Computed values

compound & symmetry & system & theory & remark & result & observed \\
\hline
Pt5P5HS5Cl2 & Pc & - & r²SCAN & - & E_f -0.6 eV/atom & - \\
Ag6Ca & I4/mmm, No. 139 & - & r²SCAN & - & ρ(300 K) for 8 nm × 8 nm wire from r2SCAN 19.9 uOhm cm & - \\
CdZnSb2 & Pca21 & - & r²SCAN & - & volumetric mass density 6.49 g/cm^3; formation energy with respect to competing phases 18 meV per atom; crystal binding energy relative to isolated atoms 1.98 eV/atom & - \\
La2Si7C5N4F2 & Cmc21 & (100) surface & r²SCAN & - & E_vac − E_VBM 6.5 eV & - \\
AgGeSbSe3 & P2_1/c, No. 14 & - & r²SCAN with the gap of HSE06, with independent particles & - & maximum principal index of refraction at λ = 1550 nm 3.12 & - \\
Al2MoO6 & P42/mnm & (211) surface & r²SCAN & - & E_surf 1.0 J m-2 & - \\
GaCoV6 & Pm-3, No. 200 & - & linear response in PBEsol & - & λ 1.01 & - \\
VTi5C4 & C2/m, No. 12 & - & r²SCAN & - & volumetric mass density 4.80 g/cm^3; formation energy with respect to competing phases 108 meV per atom; crystal binding energy relative to isolated atoms 6.61 eV/atom; total DOS at the Fermi energy 0.66 per eV per atom & - \\
Co4Zn9 & I-43m & - & r²SCAN, at 300 K with vibrations & - & mean atomic volume at T = 300 K (r²SCAN, lattice vibrations included) 13.22 Å³/atom & - \\
AlNa2KF6 & R3, No. 146 & - & r²SCAN & - & hydrostatic piezoelectric charge coefficient 5.1 pC/N; minimum principal piezoelectric strain coefficient for a field along the polar axis 0.6 pC/N; largest shear component of the piezoelectric tensor dij 14.3 pC/N; maximum thickness-shear mode (TSM) coupling k² 7.5 % & - \\
V4SrO9 & P4/n, No. 85 & temperature: 300 & Boltzmann equation in PET-OMat, on a structure that the potential relaxed and DFT didn't & without scattering by spins & MLIP-BTE ⟨κ_lat⟩ at 300 K 4.65 W/mK; phonon thermal conductivity in the direction of highest conductivity at 300 K from Boltzmann transport calculations with an ML potential 5.61 W/mK; LTC in the most thermally resistive direction at 300 K from the phonon Boltzmann equation with MLIP force constants 2.73 W/mK; κph anisotropy ratio (max/min, 300 K, MLFF + BTE) 2.05; average lattice thermal conductivity without isotope scattering at 300 K from the Boltzmann transport equation with a machine-learned interatomic potential 4.66 W/mK; lattice thermal conductivity κa at 300 K (Boltzmann transport, ML potential) 5.61 W/mK & - \\
WZ aluminum arsenide & - & - & HSEsol, of the electrons alone, at long wavelengths & - & optical birefringence 0.056; optical refractive index 2.863 & AlAs (zincblende, F-43m): refractive index 3.3 (about 540-590 nm where possible) \\
tin monoxide & P2_13, No. 198 & - & TASK & - & theoretical difference between the minimum direct gap and the fundamental gap with the TASK functional 0.02 eV & - \\
Sn2LiN3 & Cmc2_1, No. 36 & - & HSE06 & - & theoretical direct gap Eg^dir 1.98 eV & - \\
Ni2TaB2 & I4/mmm, No. 139 & (112) facet, ISPIN = 1 & PBEsol & - & E_surf 2.8 J m-2 & - \\
six-layer hexagonal barium ruthenate & - & - & r²SCAN+DMFT at 600 K & - & change in resistivity ρ on lowering the assumed scattering rate from Γ to Γ/10 20 %; paramagnetic-state electron thermal conductivity at 600 K from dynamical mean-field theory 4.2 W/mK; DMFT power factor in the paramagnetic state at 600 K 1.8 μW/(cm K²) & - \\
Ta2Mg5CaO2N6 & Pc, No. 7 & - & r²SCAN & - & magnetic moment 0.0 μB/atom & - \\
HfSc2Se6 & P-31m, No. 162 & - & r²SCAN+rVV10 & - & mean atomic volume 25 Å³/atom & - \\
Mg4RhPtAgCd & P4/mmm & - & r²SCAN & - & shear modulus 33 GPa; elastic modulus 89 GPa & - \\
La6Al16Sn16Sb21 & P-3m1 & - & r²SCAN & - & E_f -0.4 eV/atom & - \\
BeGaAlO4 & Pnma & - & r²SCAN & - & magnetic moment 0.0 μB/atom & - \\
L10 NiFe & P4/mmm, No. 123 & - & r²SCAN & - & magnetic moment 1.8 μB/atom & Fe0.5Ni0.5 (alloy, Fm-3m): saturation moment per atom 1.65 μB (magnetisation) \\
GaBeNi2 & Fm-3m, No. 225 & - & r²SCAN & - & shear modulus 41 GPa; elastic modulus 115 GPa & - \\
nickel tungstate & P-1, No. 2 & - & r²SCAN+U, with HSE06's ε∞ & - & highest Γ-point phonon frequency including LO–TO splitting 1029 cm⁻¹; birefringence Δn at zero frequency 2.14 & - \\